Computed values

Formula  Space group  measured  Method  Remark  ΔHf [eV atom⁻¹]
tetragonal RbAgSe  P4/nmm, #129  -  PBEsol  -  -0.63
cubic Fr2AgBiCl6  Fm-3m, #225  -  optB88-vdW  -  -1.56
tetragonal Ti2Pt  I4/mmm, #139  -  r²SCAN  -  -0.77
cubic CaAl2La  Fm-3m, #225  -  r²SCAN  -  -0.30
Cs2SnCl4Br2  I4/mmm  -  TM  -  -1.66
orthorhombic W3MoSe4Te4  Pmm2, #25  -  HSE06  doubtful: it includes the strain energy of another functional's geometry  -0.40
tetragonal ScTiAg4Al2  P4/mmm, #123  -  HSE06  -  -0.20
Ba2GaSi  Amm2  -  vdW-DF2  -  -0.43
trigonal CaMg2S3  P-3m1, #164  -  r²SCAN  -  -1.91
rhombohedral In3Al2SbAs4  R3m, #160  -  HSE06  -  -0.38
cubic Na2WO4  -  formation enthalpy -1545 kJ/mol (reaction calorimetry)  r²SCAN  -  -2.35
monoclinic Sr2AlGa3S4Se4  Pm, #6  -  PBEsol+D3(BJ)  doubtful: it includes the strain energy of another functional's geometry  -1.20
Cd3PbSTe3  P3m1  -  r2SCAN+SOC  -  -0.49
tetragonal Na2Fe2OS2  I4/mmm, #139  -  PBEsol  -  -0.81
rhombohedral K2LiYI6  R3, #146  -  PET-MAD-S 1.6 (machine-learned potential)  -  -1.76
PtIr2Cu3  P-6m2  -  r²SCAN  -  0.04